* Pd (Fm-3m), (111) surface, 17.9 Å film: MEAM (force field) E_surf 1.43 J/m^2; vs measured: Pd (fcc, Fm-3m): mean surface energy = 2.1 J/m²
* NiHf2Si2 (P4/mbm, No. 127), neutral nickel on the silicon site, simulation box of 30 atoms: HSE electronic density of states near the Fermi level (within about 0.4 eV) 0.271 states/eV per atom
* magnesium germanium nitride (P2_1/c, No. 14): r²SCAN conduction-band effective mass 0.26 m_e
* Ti4Ge2SnPb (P2/m, No. 10): HSE12 volume 19.3 Å³/atom
* Mo8WTa3 (P1, No. 1), titanium dopant on a molybdenum site (site 1 of 8), on 1 of 16 sublattice sites: GAM electronic density of states near the Fermi level (within about 0.4 eV) 0.561 states/eV per atom
* ScTiIrNi (F-43m), (110) surface, 8.8 Å film: HSE electronic density of states near the Fermi level (within about 0.2 eV) 0.541 states/eV per atom
* SnMn4O8 (C2/m, No. 12), neutral oxygen vacancy (site 3 of 3), simulation box of 26 atoms: N12-SX (remark: not the ground state) calculated width of the largest electronic gap close to E_F 2.007 eV, calculated electronic gap between occupied and empty levels 2.007 eV, total spin magnetic moment of the cell 32 Bohr magnetons, max. atomic spin moment m_s 4.205 Bohr magnetons
* Mn2Fe5Al (I4/mmm): MACE-MPA-0 (machine-learned potential) lowest optical-branch frequency at the BZ center (negative for an imaginary mode) 137.6 1/cm
* AlHg2KS4 (I222, No. 23), neutral mercury on the aluminum site, simulation box of 32 atoms: DFT-LDA (remark: doubtful: the moment doesn't fit the electron count, so bands are partly filled on this k-mesh) total spin magnetic moment of the cell 0.565 Bohr magnetons, max. atomic spin moment m_s 0.054 Bohr magnetons
* RhHfGe (P31m, No. 157), neutral germanium vacancy (next to 3 Hf and 6 Rh), simulation box of 27 atoms: HSE electronic density of states near the Fermi level (within about 0.4 eV) 0.440 states/eV per atom
* Sc2CoRuC4 (P-4m2): HISS electronic density of states near the Fermi level (within about 0.4 eV) 0.337 states/eV per atom, mixing energy relative to ScRuC2 and ScCoC2 in the P4/nmm structure -12.80 meV atom⁻¹
* Cu3Y3Sb4 (I-43d, No. 220), bismuth dopant on an antimony site, on 1 of 16 sublattice sites: HSE calculated width of the largest electronic gap close to E_F 0.642 eV, calculated electronic gap between occupied and empty levels 0.642 eV
* ZrIrIn5 (P4/mmm), Hf substituting for Zr, 1 in 4: r²SCAN a 4.575 Å, c lattice constant 7.289 Å, avg. dopant–NN distance (14 neighbors) 3.233 Å, ΔV_atom/V_atom -0.164 %
* RhRu5Ta6, slab model of the (100) surface, t_film ≈ 12 Å, surface ∥ parent {110}_tet, Fe replacing the outermost Ru: r²SCAN electronic density of states near the Fermi level (within about 0.2 eV) 0.831 states/eV per atom, near-E_F spin polarization -12.57 %, max. atomic spin moment m_s 2.068 Bohr magnetons
* NiMoP (Pnma, No. 62), (001) face, 10.4-Å-thick slab: GGA-PBEsol electronic density of states near the Fermi level (within about 0.2 eV) 0.691 states/eV per atom
* WPtNi (I4mm), (110) surface, 7.7 Å film: PET-OMat-S (machine-learned potential) E_surf 2.52 J/m^2
* Sr3CuPtO6 (C2/c), Nb substituting for Pt, 1 in 4: r²SCAN (remark: not the ground state) total spin magnetic moment of the cell 3 Bohr magnetons, max. atomic spin moment m_s 0.597 Bohr magnetons
* ZnCa (Cmcm, No. 63), neutral interstitial hydrogen atom, calcium-rich, 24 atoms/cell: SevenNet-0 (machine-learned potential) (remark: doubtful: it relaxed to a cell whose proportions differ from the given one's by over 8%) formation energy E_f -0.74 eV
* MgLa2Sn9 (P4/mmm), neutral Sn vacancy (site 3 of 4), 24-atom cell, from the pure elements: HSE (remark: doubtful: it includes the strain energy of another functional's geometry) formation energy E_f 1.06 eV
* TiSi2C3 (Imm2, No. 44), (010) face, 9.6-Å-thick slab: BLYP ionization potential 5.06 eV
* HfS3 (P21/m): rev-vdW-DF2 volume 20.2 Å³/atom
* hcp gold, (11-20) face, 7.2-Å-thick slab: GGA-PBEsol calculated E_g 0.00 eV; vs measured: bulk Au (phase not stated): band gap = 0 eV (a metal, no gap)
* InPd12Sb3 (P4/mmm, No. 123): r²SCAN a 4.019 Å, c lattice constant 16.01 Å
* BiAu2Pt2Ba2AsSb2 (Pm, No. 6): r²SCAN R at 589 nm 45.99 %, RI at 589 nm 2.790, 589 nm extinction coefficient 2.510, RI at 193 nm 1.521, 193 nm extinction coefficient 1.957
* Zn3NiZr4 (P4/mmm, No. 123): SCAN+rVV10 (remark: doubtful: it includes the strain energy of another functional's geometry) E_form -0.35 eV per atom
* Sc2TiB6 (P-31m), Hf substituting for Sc, 1 in 12: r²SCAN substitution energy -0.57 eV
* Ag5Y2Mg (I4/mmm, No. 139), neutral silver on the magnesium site, simulation box of 32 atoms: HSE electronic density of states near the Fermi level (within about 0.4 eV) 0.422 states/eV per atom
* Ti3Se (I-4, No. 82), (100) face, 10.1-Å-thick slab: DFT-LDA electron work function 3.38 eV
* BaSF (C2/m, No. 12), (100) face, 8.8-Å-thick slab: r²SCAN calculated smallest valence-to-conduction band gap at the same k-point 2.395 eV; vs measured: bulk BaSF (C2/m): band gap = 2.7 eV (optical reflectance)
* Y4In3GaAl8 (I4/mmm): MACE-MPA-0 (machine-learned potential) transverse acoustic velocity v_T in polycrystalline form 3.002 km/s, θ_D^el 359.4 K
* PdPt2Ca4 (R-3m, No. 166), (0001) face, 7.9-Å-thick slab: DFT-LDA electron work function 2.68 eV
* NbZr3Te8 (R-3m, No. 166), tantalum dopant on a niobium site, on 1 of 4 sublattice sites: rev-vdW-DF2 electronic density of states near the Fermi level (within about 0.4 eV) 0.447 states/eV per atom